DFT-HSE06 gives NaInSn₂ in P2₁2₁2₁, No. 19 a lattice thermal conductivity along a at 300 K by the Boltzmann equation in HSE06 of 1.08 W/(m K), a lattice thermal conductivity along b at 300 K by the Boltzmann equation in HSE06 of 0.77 W/(m K), a lattice thermal conductivity along c at 300 K by the Boltzmann equation in HSE06 of 0.83 W/(m K), a free path beyond which half of the heat is carried at 300 K by the Boltzmann equation in HSE06 of 30.9 nm, a mean lattice thermal conductivity with one isotope of each element at 300 K by the Boltzmann equation in HSE06 of 0.90 W/(m K) and a share of the heat-carrying phonons' scattering that is by four-phonon collisions at 300 K by the Boltzmann equation in HSE06 of 13.4 %.

DFT-HSE06 gives ZnBeO₂ in I4̄2d, No. 122 a lattice thermal conductivity along a at 300 K by the Boltzmann equation in HSE06 of 27.57 W/(m K), a lattice thermal conductivity along b at 300 K by the Boltzmann equation in HSE06 of 27.57 W/(m K), a lattice thermal conductivity along c at 300 K by the Boltzmann equation in HSE06 of 23.82 W/(m K), a free path beyond which half of the heat is carried at 300 K by the Boltzmann equation in HSE06 of 160.8 nm, a mean lattice thermal conductivity with one isotope of each element at 300 K by the Boltzmann equation in HSE06 of 27.78 W/(m K) and a share of the heat-carrying phonons' scattering that is by four-phonon collisions at 300 K by the Boltzmann equation in HSE06 of 4.0 %.

DFT-HSE06 predicts that CaTi₂SnO₆ in Amm2, No. 38 has a lattice thermal conductivity along a at 300 K by the Boltzmann equation in HSE06 of 6.35 W/(m K), a lattice thermal conductivity along b at 300 K by the Boltzmann equation in HSE06 of 5.22 W/(m K), a lattice thermal conductivity along c at 300 K by the Boltzmann equation in HSE06 of 2.97 W/(m K), a free path beyond which half of the heat is carried at 300 K by the Boltzmann equation in HSE06 of 18.3 nm, a mean lattice thermal conductivity with one isotope of each element at 300 K by the Boltzmann equation in HSE06 of 4.89 W/(m K) and a share of the heat-carrying phonons' scattering that is by four-phonon collisions at 300 K by the Boltzmann equation in HSE06 of 6.3 %.

DFT-HSE06 predicts that SrFeN2 in P-1 (remark: without scattering by spins) has a lattice thermal conductivity along a at 300 K by the Boltzmann equation in HSE06 of 2.43 W/(m K), a lattice thermal conductivity along b at 300 K by the Boltzmann equation in HSE06 of 2.75 W/(m K), a lattice thermal conductivity along c at 300 K by the Boltzmann equation in HSE06 of 3.13 W/(m K), a mean lattice thermal conductivity with one isotope of each element at 300 K by the Boltzmann equation in HSE06 of 2.72 W/(m K) and a lattice thermal conductivity in its best direction at 300 K by the Boltzmann equation in HSE06 of 3.20 W/(m K).

DFT-HSE06 gives Ag₂CdGeTe₄ in I4̄, No. 82 a lattice thermal conductivity along a at 300 K by the Boltzmann equation in HSE06 of 1.24 W/(m K), a lattice thermal conductivity along b at 300 K by the Boltzmann equation in HSE06 of 1.24 W/(m K), a lattice thermal conductivity along c at 300 K by the Boltzmann equation in HSE06 of 1.30 W/(m K), a free path beyond which half of the heat is carried at 300 K by the Boltzmann equation in HSE06 of 80.1 nm, a mean lattice thermal conductivity with one isotope of each element at 300 K by the Boltzmann equation in HSE06 of 1.27 W/(m K) and a share of the heat-carrying phonons' scattering that is by four-phonon collisions at 300 K by the Boltzmann equation in HSE06 of 24.5 %.

DFT-HSE06 gives orthorhombic CdP₂ a lattice thermal conductivity along a at 300 K by the Boltzmann equation in HSE06 of 9.74 W/(m K), a lattice thermal conductivity along b at 300 K by the Boltzmann equation in HSE06 of 9.68 W/(m K), a lattice thermal conductivity along c at 300 K by the Boltzmann equation in HSE06 of 11.11 W/(m K), a free path beyond which half of the heat is carried at 300 K by the Boltzmann equation in HSE06 of 356.1 nm, a mean lattice thermal conductivity with one isotope of each element at 300 K by the Boltzmann equation in HSE06 of 10.39 W/(m K) and a share of the heat-carrying phonons' scattering that is by four-phonon collisions at 300 K by the Boltzmann equation in HSE06 of 8.1 %. Experimentally, CdP2 (P43212) has a thermal conductivity of 15 W/(m K) (single crystal, 300 K).

DFT-HSE06 gives Cu2MgSnTe4 in I-42m a lattice thermal conductivity along a at 300 K by the Boltzmann equation in HSE06 of 5.79 W/(m K), a lattice thermal conductivity along b at 300 K by the Boltzmann equation in HSE06 of 5.79 W/(m K), a lattice thermal conductivity along c at 300 K by the Boltzmann equation in HSE06 of 5.02 W/(m K), a free path beyond which half of the heat is carried at 300 K by the Boltzmann equation in HSE06 of 112.4 nm, a mean lattice thermal conductivity with one isotope of each element at 300 K by the Boltzmann equation in HSE06 of 5.63 W/(m K) and a share of the heat-carrying phonons' scattering that is by four-phonon collisions at 300 K by the Boltzmann equation in HSE06 of 18.4 %.

DFT-HSE06 predicts that calcium ferrite-type SrIn₂O₄ has a lattice thermal conductivity along a at 300 K by the Boltzmann equation in HSE06 of 5.03 W/(m K), a lattice thermal conductivity along b at 300 K by the Boltzmann equation in HSE06 of 9.56 W/(m K), a lattice thermal conductivity along c at 300 K by the Boltzmann equation in HSE06 of 4.57 W/(m K), a free path beyond which half of the heat is carried at 300 K by the Boltzmann equation in HSE06 of 30.0 nm, a mean lattice thermal conductivity with one isotope of each element at 300 K by the Boltzmann equation in HSE06 of 6.42 W/(m K) and a share of the heat-carrying phonons' scattering that is by four-phonon collisions at 300 K by the Boltzmann equation in HSE06 of 5.0 %.

DFT-HSE06 gives ZnBeGe₂N₄ in I4̄, No. 82 a lattice thermal conductivity along a at 300 K by the Boltzmann equation in HSE06 of 48.50 W/(m K), a lattice thermal conductivity along b at 300 K by the Boltzmann equation in HSE06 of 48.50 W/(m K), a lattice thermal conductivity along c at 300 K by the Boltzmann equation in HSE06 of 59.18 W/(m K), a free path beyond which half of the heat is carried at 300 K by the Boltzmann equation in HSE06 of 202.0 nm, a mean lattice thermal conductivity with one isotope of each element at 300 K by the Boltzmann equation in HSE06 of 61.52 W/(m K) and a share of the heat-carrying phonons' scattering that is by four-phonon collisions at 300 K by the Boltzmann equation in HSE06 of 2.0 %.

DFT-HSE06 gives Cd₂ZnS₃ in Imm2, No. 44 a lattice thermal conductivity along a at 300 K by the Boltzmann equation in HSE06 of 12.84 W/(m K), a lattice thermal conductivity along b at 300 K by the Boltzmann equation in HSE06 of 11.38 W/(m K), a lattice thermal conductivity along c at 300 K by the Boltzmann equation in HSE06 of 12.27 W/(m K), a free path beyond which half of the heat is carried at 300 K by the Boltzmann equation in HSE06 of 191.7 nm, a mean lattice thermal conductivity with one isotope of each element at 300 K by the Boltzmann equation in HSE06 of 12.74 W/(m K) and a share of the heat-carrying phonons' scattering that is by four-phonon collisions at 300 K by the Boltzmann equation in HSE06 of 21.8 %.

DFT-HSE06 predicts that Na2WO4 in Fd-3m has a lattice thermal conductivity along a at 300 K by the Boltzmann equation in HSE06 of 1.74 W/(m K), a lattice thermal conductivity along b at 300 K by the Boltzmann equation in HSE06 of 1.74 W/(m K), a lattice thermal conductivity along c at 300 K by the Boltzmann equation in HSE06 of 1.74 W/(m K), a free path beyond which half of the heat is carried at 300 K by the Boltzmann equation in HSE06 of 8.5 nm, a mean lattice thermal conductivity with one isotope of each element at 300 K by the Boltzmann equation in HSE06 of 1.77 W/(m K) and a share of the heat-carrying phonons' scattering that is by four-phonon collisions at 300 K by the Boltzmann equation in HSE06 of 14.0 %.

DFT-HSE06 gives CaZnSi₃O₈ in P1̄, No. 2 a lattice thermal conductivity along a at 300 K by the Boltzmann equation in HSE06 of 3.51 W/(m K), a lattice thermal conductivity along b at 300 K by the Boltzmann equation in HSE06 of 2.78 W/(m K), a lattice thermal conductivity along c at 300 K by the Boltzmann equation in HSE06 of 2.98 W/(m K), a free path beyond which half of the heat is carried at 300 K by the Boltzmann equation in HSE06 of 42.0 nm, a mean lattice thermal conductivity with one isotope of each element at 300 K by the Boltzmann equation in HSE06 of 3.35 W/(m K) and a share of the heat-carrying phonons' scattering that is by four-phonon collisions at 300 K by the Boltzmann equation in HSE06 of 19.4 %.

DFT-HSE06 predicts that MgAu₂O₄ in I4₁/amd, No. 141 has a lattice thermal conductivity along a at 300 K by the Boltzmann equation in HSE06 of 44.03 W/(m K), a lattice thermal conductivity along b at 300 K by the Boltzmann equation in HSE06 of 44.03 W/(m K), a lattice thermal conductivity along c at 300 K by the Boltzmann equation in HSE06 of 5.13 W/(m K), a free path beyond which half of the heat is carried at 300 K by the Boltzmann equation in HSE06 of 85.0 nm, a mean lattice thermal conductivity with one isotope of each element at 300 K by the Boltzmann equation in HSE06 of 31.12 W/(m K) and a share of the heat-carrying phonons' scattering that is by four-phonon collisions at 300 K by the Boltzmann equation in HSE06 of 9.1 %.

DFT-HSE06 predicts that schafarzikite-type MgSb₂O₄ has a lattice thermal conductivity along a at 300 K by the Boltzmann equation in HSE06 of 3.10 W/(m K), a lattice thermal conductivity along b at 300 K by the Boltzmann equation in HSE06 of 3.10 W/(m K), a lattice thermal conductivity along c at 300 K by the Boltzmann equation in HSE06 of 5.84 W/(m K), a free path beyond which half of the heat is carried at 300 K by the Boltzmann equation in HSE06 of 26.5 nm, a mean lattice thermal conductivity with one isotope of each element at 300 K by the Boltzmann equation in HSE06 of 4.07 W/(m K) and a share of the heat-carrying phonons' scattering that is by four-phonon collisions at 300 K by the Boltzmann equation in HSE06 of 15.4 %.

DFT-HSE06 predicts that Sr₂CuTeO₆ in I4/m, No. 87 (remark: without scattering by spins) has a lattice thermal conductivity along a at 300 K by the Boltzmann equation in HSE06 of 2.24 W/(m K), a lattice thermal conductivity along b at 300 K by the Boltzmann equation in HSE06 of 2.24 W/(m K), a lattice thermal conductivity along c at 300 K by the Boltzmann equation in HSE06 of 1.76 W/(m K), a mean lattice thermal conductivity with one isotope of each element at 300 K by the Boltzmann equation in HSE06 of 2.08 W/(m K) and a lattice thermal conductivity in its best direction at 300 K by the Boltzmann equation in HSE06 of 2.24 W/(m K).

HSE06+D3 gives AlSiTe in R3̄m, No. 166 a lattice thermal conductivity along a at 300 K by the Boltzmann equation in HSE06 of 30.57 W/(m K), a lattice thermal conductivity along b at 300 K by the Boltzmann equation in HSE06 of 30.57 W/(m K), a lattice thermal conductivity along c at 300 K by the Boltzmann equation in HSE06 of 3.78 W/(m K), a share of the heat-carrying phonons' scattering that is by four-phonon collisions at 300 K by the Boltzmann equation in HSE06 of 9.9 %, a lattice thermal conductivity in its best direction at 300 K by the Boltzmann equation in HSE06 of 30.57 W/(m K) and a free path beyond which half of the heat is carried at 300 K by the Boltzmann equation in HSE06 of 83.9 nm.

DFT-HSE06 predicts that Zn₅In₂S₈ in I4̄m2, No. 119 has a lattice thermal conductivity along a at 300 K by the Boltzmann equation in HSE06 of 9.82 W/(m K), a lattice thermal conductivity along b at 300 K by the Boltzmann equation in HSE06 of 9.82 W/(m K), a lattice thermal conductivity along c at 300 K by the Boltzmann equation in HSE06 of 10.51 W/(m K), a free path beyond which half of the heat is carried at 300 K by the Boltzmann equation in HSE06 of 165.2 nm, a mean lattice thermal conductivity with one isotope of each element at 300 K by the Boltzmann equation in HSE06 of 10.23 W/(m K) and a share of the heat-carrying phonons' scattering that is by four-phonon collisions at 300 K by the Boltzmann equation in HSE06 of 9.9 %.

DFT-HSE06 gives ordered Ga₀.₇₅Al₀.₂₅N in Pm, No. 6 a lattice thermal conductivity along a at 300 K by the Boltzmann equation in HSE06 of 128.62 W/(m K), a lattice thermal conductivity along b at 300 K by the Boltzmann equation in HSE06 of 167.63 W/(m K), a lattice thermal conductivity along c at 300 K by the Boltzmann equation in HSE06 of 134.56 W/(m K), a free path beyond which half of the heat is carried at 300 K by the Boltzmann equation in HSE06 of 617.0 nm, a mean lattice thermal conductivity with one isotope of each element at 300 K by the Boltzmann equation in HSE06 of 154.71 W/(m K) and a share of the heat-carrying phonons' scattering that is by four-phonon collisions at 300 K by the Boltzmann equation in HSE06 of 2.7 %.

DFT-HSE06 predicts that hexagonal Y₂O₂S has a lattice thermal conductivity along a at 300 K by the Boltzmann equation in HSE06 of 16.72 W/(m K), a lattice thermal conductivity along b at 300 K by the Boltzmann equation in HSE06 of 16.72 W/(m K), a lattice thermal conductivity along c at 300 K by the Boltzmann equation in HSE06 of 11.63 W/(m K), a free path beyond which half of the heat is carried at 300 K by the Boltzmann equation in HSE06 of 53.1 nm, a mean lattice thermal conductivity with one isotope of each element at 300 K by the Boltzmann equation in HSE06 of 15.08 W/(m K) and a share of the heat-carrying phonons' scattering that is by four-phonon collisions at 300 K by the Boltzmann equation in HSE06 of 3.6 %.

DFT-HSE06 gives Sn₂O(PO₄)₂ in C2/m, No. 12 a lattice thermal conductivity along a at 300 K by the Boltzmann equation in HSE06 of 2.66 W/(m K), a lattice thermal conductivity along b at 300 K by the Boltzmann equation in HSE06 of 5.18 W/(m K), a lattice thermal conductivity along c at 300 K by the Boltzmann equation in HSE06 of 2.23 W/(m K), a free path beyond which half of the heat is carried at 300 K by the Boltzmann equation in HSE06 of 17.7 nm, a mean lattice thermal conductivity with one isotope of each element at 300 K by the Boltzmann equation in HSE06 of 3.39 W/(m K) and a share of the heat-carrying phonons' scattering that is by four-phonon collisions at 300 K by the Boltzmann equation in HSE06 of 32.1 %.

DFT-HSE06 predicts that Mg₂InTaO₆ in R3, No. 146 has a lattice thermal conductivity along a at 300 K by the Boltzmann equation in HSE06 of 7.81 W/(m K), a lattice thermal conductivity along b at 300 K by the Boltzmann equation in HSE06 of 7.81 W/(m K), a lattice thermal conductivity along c at 300 K by the Boltzmann equation in HSE06 of 8.36 W/(m K), a free path beyond which half of the heat is carried at 300 K by the Boltzmann equation in HSE06 of 57.5 nm, a mean lattice thermal conductivity with one isotope of each element at 300 K by the Boltzmann equation in HSE06 of 8.01 W/(m K) and a share of the heat-carrying phonons' scattering that is by four-phonon collisions at 300 K by the Boltzmann equation in HSE06 of 4.1 %.

DFT-HSE06 gives ScMo₂O₆ in P2₁, No. 4 (remark: without scattering by spins) a lattice thermal conductivity along a at 300 K by the Boltzmann equation in HSE06 of 10.48 W/(m K), a lattice thermal conductivity along b at 300 K by the Boltzmann equation in HSE06 of 9.45 W/(m K), a lattice thermal conductivity along c at 300 K by the Boltzmann equation in HSE06 of 8.85 W/(m K), a mean lattice thermal conductivity with one isotope of each element at 300 K by the Boltzmann equation in HSE06 of 9.71 W/(m K) and a lattice thermal conductivity in its best direction at 300 K by the Boltzmann equation in HSE06 of 10.69 W/(m K).

DFT-HSE06 predicts that CuZn2AlS4 in I-42m has a lattice thermal conductivity along a at 300 K by the Boltzmann equation in HSE06 of 10.86 W/(m K), a lattice thermal conductivity along b at 300 K by the Boltzmann equation in HSE06 of 10.86 W/(m K), a lattice thermal conductivity along c at 300 K by the Boltzmann equation in HSE06 of 11.52 W/(m K), a free path beyond which half of the heat is carried at 300 K by the Boltzmann equation in HSE06 of 239.6 nm, a mean lattice thermal conductivity with one isotope of each element at 300 K by the Boltzmann equation in HSE06 of 11.21 W/(m K) and a share of the heat-carrying phonons' scattering that is by four-phonon collisions in HSE06 at 300 K of 13.1 %.

DFT-HSE06 predicts that BaGd₂O₄ in Pnma, No. 62 (remark: without scattering by spins) has a lattice thermal conductivity along a at 300 K by the Boltzmann equation in HSE06 of 2.96 W/(m K), a lattice thermal conductivity along b at 300 K by the Boltzmann equation in HSE06 of 6.48 W/(m K), a lattice thermal conductivity along c at 300 K by the Boltzmann equation in HSE06 of 2.56 W/(m K), a mean lattice thermal conductivity with one isotope of each element at 300 K by the Boltzmann equation in HSE06 of 4.03 W/(m K) and a lattice thermal conductivity in its best direction at 300 K by the Boltzmann equation in HSE06 of 6.48 W/(m K).

DFT-HSE06 gives Al4SnO8 in C2/m a lattice thermal conductivity along a at 300 K by the Boltzmann equation in HSE06 of 13.51 W/(m K), a lattice thermal conductivity along b at 300 K by the Boltzmann equation in HSE06 of 29.85 W/(m K), a lattice thermal conductivity along c at 300 K by the Boltzmann equation in HSE06 of 16.41 W/(m K), a free path beyond which half of the heat is carried at 300 K by the Boltzmann equation in HSE06 of 48.0 nm, a mean lattice thermal conductivity with one isotope of each element at 300 K by the Boltzmann equation in HSE06 of 20.52 W/(m K) and a share of the heat-carrying phonons' scattering that is by four-phonon collisions at 300 K by the Boltzmann equation in HSE06 of 3.5 %.

DFT-HSE06 predicts that Mg₂CdO₃ in P3̄m1, No. 164 has a lattice thermal conductivity along a at 300 K by the Boltzmann equation in HSE06 of 10.78 W/(m K), a lattice thermal conductivity along b at 300 K by the Boltzmann equation in HSE06 of 10.78 W/(m K), a lattice thermal conductivity along c at 300 K by the Boltzmann equation in HSE06 of 7.20 W/(m K), a free path beyond which half of the heat is carried at 300 K by the Boltzmann equation in HSE06 of 13.7 nm, a mean lattice thermal conductivity with one isotope of each element at 300 K by the Boltzmann equation in HSE06 of 9.85 W/(m K) and a share of the heat-carrying phonons' scattering that is by four-phonon collisions at 300 K by the Boltzmann equation in HSE06 of 7.7 %.

DFT-HSE06 gives Cu2InGaTe4 in I-4 a lattice thermal conductivity along a at 300 K by the Boltzmann equation in HSE06 of 7.07 W/(m K), a lattice thermal conductivity along b at 300 K by the Boltzmann equation in HSE06 of 7.07 W/(m K), a lattice thermal conductivity along c at 300 K by the Boltzmann equation in HSE06 of 7.07 W/(m K), a free path beyond which half of the heat is carried at 300 K by the Boltzmann equation in HSE06 of 133.2 nm, a mean lattice thermal conductivity with one isotope of each element at 300 K by the Boltzmann equation in HSE06 of 7.16 W/(m K) and a share of the heat-carrying phonons' scattering that is by four-phonon collisions at 300 K by the Boltzmann equation in HSE06 of 14.8 %.

DFT-HSE06 predicts that ilmenite-type MgSnO₃ in R3̄, No. 148 has a lattice thermal conductivity along a at 300 K by the Boltzmann equation in HSE06 of 13.24 W/(m K), a lattice thermal conductivity along b at 300 K by the Boltzmann equation in HSE06 of 13.24 W/(m K), a lattice thermal conductivity along c at 300 K by the Boltzmann equation in HSE06 of 11.99 W/(m K), a free path beyond which half of the heat is carried at 300 K by the Boltzmann equation in HSE06 of 84.6 nm, a mean lattice thermal conductivity with one isotope of each element at 300 K by the Boltzmann equation in HSE06 of 13.12 W/(m K) and a share of the heat-carrying phonons' scattering that is by four-phonon collisions at 300 K by the Boltzmann equation in HSE06 of 3.9 %. Experimentally, MgSnO3 (phase not stated) has a thermal conductivity of 0.0761 W/(cm K) (317.3 K, bulk density 5.18 g/cm3, water absorption 0.26%).

DFT-HSE06 gives crednerite (CuMnO₂) (remark: without scattering by spins) a lattice thermal conductivity along a at 300 K by the Boltzmann equation in HSE06 of 9.78 W/(m K), a lattice thermal conductivity along b at 300 K by the Boltzmann equation in HSE06 of 33.05 W/(m K), a lattice thermal conductivity along c at 300 K by the Boltzmann equation in HSE06 of 30.92 W/(m K), a mean lattice thermal conductivity with one isotope of each element at 300 K by the Boltzmann equation in HSE06 of 25.08 W/(m K) and a lattice thermal conductivity in its best direction at 300 K by the Boltzmann equation in HSE06 of 33.05 W/(m K).

DFT-HSE06 predicts that Ca₃Al₂O₆ in I4/mmm, No. 139 has a lattice thermal conductivity along a at 300 K by the Boltzmann equation in HSE06 of 8.04 W/(m K), a lattice thermal conductivity along b at 300 K by the Boltzmann equation in HSE06 of 8.04 W/(m K), a lattice thermal conductivity along c at 300 K by the Boltzmann equation in HSE06 of 4.37 W/(m K), a free path beyond which half of the heat is carried at 300 K by the Boltzmann equation in HSE06 of 4.8 nm, a mean lattice thermal conductivity with one isotope of each element at 300 K by the Boltzmann equation in HSE06 of 6.84 W/(m K) and a share of the heat-carrying phonons' scattering that is by four-phonon collisions at 300 K by the Boltzmann equation in HSE06 of 13.5 %.

DFT-HSE06 gives orthorhombic ZnSnN₂ in Pna2₁, No. 33 a lattice thermal conductivity along a at 300 K by the Boltzmann equation in HSE06 of 45.64 W/(m K), a lattice thermal conductivity along b at 300 K by the Boltzmann equation in HSE06 of 44.21 W/(m K), a lattice thermal conductivity along c at 300 K by the Boltzmann equation in HSE06 of 47.66 W/(m K), a free path beyond which half of the heat is carried at 300 K by the Boltzmann equation in HSE06 of 276.8 nm, a mean lattice thermal conductivity with one isotope of each element at 300 K by the Boltzmann equation in HSE06 of 52.85 W/(m K) and a share of the heat-carrying phonons' scattering that is by four-phonon collisions at 300 K by the Boltzmann equation in HSE06 of 4.6 %.

DFT-HSE06 predicts that CuAu-I ordered In₀.₅Ga₀.₅As has a lattice thermal conductivity along a at 300 K by the Boltzmann equation in HSE06 of 23.39 W/(m K), a lattice thermal conductivity along b at 300 K by the Boltzmann equation in HSE06 of 23.39 W/(m K), a lattice thermal conductivity along c at 300 K by the Boltzmann equation in HSE06 of 19.96 W/(m K), a free path beyond which half of the heat is carried at 300 K by the Boltzmann equation in HSE06 of 239.7 nm, a mean lattice thermal conductivity with one isotope of each element at 300 K by the Boltzmann equation in HSE06 of 22.36 W/(m K) and a share of the heat-carrying phonons' scattering that is by four-phonon collisions at 300 K by the Boltzmann equation in HSE06 of 10.8 %. In the lab, In0.5Ga0.5As (alloy, F-43m) shows a thermal conductivity of 0.05 W/(cm K) (polycrystal, lattice part, minimum of the alloy series).